ordered Cd0.5Zn0.5Se in R3m, #160 / SevenNet-l3i5+D3(BJ) (machine-learned potential) / elastic constant C44: 12.23 GPa / Poisson's ratio (Hill average): 0.376 / longitudinal speed of sound in a polycrystal: 3.668 km/s / transverse speed of sound in a polycrystal: 1.635 km/s / elastic Debye temperature: 186.2 K
nickel monoaluminide in R-3m, #166, C2/m symmetry prior to optimization / PET-OMAD-S (machine-learned potential) / elastic constant C44: 56.99 GPa / energy relative to the CuPt type structure: 0.240 meV/atom / Poisson's ratio (Hill average): 0.307 / longitudinal speed of sound in a polycrystal: 6.121 km/s / transverse speed of sound in a polycrystal: 3.230 km/s / elastic Debye temperature: 466.7 K; vs observed: NiAl (Pm-3m): Poisson's ratio 0.307